First-principles data

With DFT (LDA), we obtain for YAgSn<sub>2</sub>S<sub>4</sub> in P2/m, monoclinic a volume of 21.6 Å³ per atom. Calculations on AsSeCl in R3m, rhombohedral with PBEsol+D3(BJ) yield a volume of 22.5 Å³ per atom. With DFT-HSE06, we obtain for Mg<sub>3</sub>Hg<sub>2</sub>Se<sub>5</sub> in I-4m2, tetragonal a volume of 27.6 Å³ per atom. Calculations on SrCO3 in Imm2 with DFT (LDA) yield a volume of 12.9 Å³ per atom. Experiment gives SrCO3 (Pnma) a volume of 12.84 Å³/atom (diffraction). Calculations on PbSi4C4Sn in P3m1 with DFT (LDA) yield a volume of 14.0 Å³ per atom. With optB88-vdW, we obtain for HgCd<sub>3</sub>O<sub>4</sub> in Pmmm, orthorhombic (+3% strain applied along the [010] axis) a volume of 14.0 Å³ per atom. Calculations on Mo2N in R-3m (at 4 GPa) with HISS yield a volume of 11.5 Å³ per atom. In experiments on Mo2N (I41/amd) at ambient pressure, the volume is 11.76 Å³/atom (diffraction). Calculations on AlIn<sub>3</sub>N<sub>2</sub>PAs in P1, triclinic with DFT-r2SCAN yield a volume of 19.0 Å³ per atom.